First-principles data

Formula, Space group, Case, Functional, Calculated Eg [eV], experimental value
TaTi2VSi4, #25, -, BLYP, 0.0, -
antifluorite K2S, -, -, DFT-HSE06, 3.2, -
cubic Sr2CaWO6, -, at 8 GPa, DFT-PBEsol, 2.9, "Sr2CaWO6 (P21/c) at ambient pressure: band gap 3.6 eV (powder, diffuse reflectance)"
inverse spinel MgGa2O4, #74, -0.8% uniaxial strain parallel to [010], GLLB-SC, 5.2, -